First-principles data

Crystal, Space group, Case, Theory, Remark, Result, experiment
hexagonal ordered HgS0.5Te0.5, "P63mc, #186", -, PBE0, -, calculated widest gap near the Fermi level 0.635 eV; calculated gap between filled and empty levels 0.635 eV, -
orthorhombic SnSSe, "Imma, #74", -, HSE06@PBE, -, calculated widest gap near the Fermi level 1.115 eV; calculated gap between filled and empty levels 1.115 eV, "SnSSe (alloy, P-3m1): band gap 1.59 eV (nanostructure, diffuse reflectance)"
tetragonal ordered Ga0.2Al0.8As, "I-4, #82", "neutral gallium on the aluminum site (Ga_Al), 30-atom cell", HSE06@PBE, -, calculated widest gap near the Fermi level 2.073 eV; calculated gap between filled and empty levels 2.073 eV, -
ferroelectric sodium nitrite, -, -, DFT (LDA), -, calculated widest gap near the Fermi level 2.728 eV; calculated gap between filled and empty levels 2.281 eV, "optical gap 3.14 eV (293.15 K, optical absorption edge)"
tetragonal cadmium mercury sulfide Cd2HgS3, "I-4m2, #119", "neutral mercury-site vacancy (V_Hg), under +1% of biaxial strain in the (001) plane, 30-atom cell", hybrid DFT (HSE06), -, calculated widest gap near the Fermi level 1.635 eV; calculated gap between filled and empty levels 0.000 eV, -
monoclinic yttrium orthoniobate, "P2/c, #13", -, HSE06@PBE, -, calculated widest gap near the Fermi level 5.400 eV; calculated gap between filled and empty levels 5.400 eV, YNbO4 (C2/c): band gap 4.4 eV (transmittance)
tetragonal barium zirconium tin oxide Ba2ZrSnO6, "I4/m, #87", -, DFT-PBE, -, calculated widest gap near the Fermi level 3.767 eV; calculated gap between filled and empty levels 3.767 eV, "BaZr0.5Sn0.5O3 (alloy, Pm-3m): band gap 4.2 eV (UV-vis diffuse reflectance at room temperature)"
rhombohedral Mg2TiGeO6, "R3, #146", "gallium at the germanium position (Ga_Ge), 1 in 4", DFT-PBEsol, "doubtful: the moment doesn't fit the electron count, so bands are partly filled on this k-mesh", calculated widest gap near the Fermi level 3.311 eV; calculated gap between filled and empty levels 0.000 eV, -
rhombohedral ordered Sn1.5Ge1.5N4, "R3, #146", -, DFT (r2SCAN), -, calculated widest gap near the Fermi level 1.115 eV; calculated gap between filled and empty levels 1.115 eV, -
anti-CdCl2-type cesium monoxide, -, under +2% of biaxial strain in the (0001) plane, hybrid DFT (HSE06), -, calculated widest gap near the Fermi level 1.855 eV; calculated gap between filled and empty levels 1.855 eV, unstrained Cs2O (R-3m): band gap 2.0 eV
defect chalcopyrite zinc gallium sulfide, "I-4, #82", "neutral sulfur self-interstitial (S_i), 35-atom cell", LAK, -, calculated widest gap near the Fermi level 2.828 eV; calculated gap between filled and empty levels 2.828 eV, -
rhombohedral NaLiTaNbO6, "R3, #146", "neutral lithium-site vacancy (V_Li), 40-atom cell", DFT-PBEsol, -, calculated widest gap near the Fermi level 4.198 eV; calculated gap between filled and empty levels 0.000 eV, -
cubic ordered AgBr0.75Cl0.25, "Pm-3m, #221", -, DFT-PBE, -, calculated widest gap near the Fermi level 0.629 eV; calculated gap between filled and empty levels 0.629 eV, -
monoclinic ordered Ge0.125Si0.875, "Pm, #6", "phosphorus at the germanium position (P_Ge), 1 in 4", DFT (LDA), -, calculated widest gap near the Fermi level 0.322 eV; calculated gap between filled and empty levels 0.000 eV, -
beta-trigermanium tetranitride, -, "neutral nitrogen-site vacancy (V_N) (site 1 of 2), 28-atom cell", DFT (LDA), -, calculated widest gap near the Fermi level 0.371 eV; calculated gap between filled and empty levels 0.000 eV, -
zinc-blende aluminum monophosphide, -, "cadmium at the aluminum position (Cd_Al), 1 in 27", PBE0, -, calculated widest gap near the Fermi level 1.843 eV; calculated gap between filled and empty levels 0.816 eV; largest spin moment on one atom 0.074 μB, undoped AlP (F-43m): band gap 2.4 eV (300 K)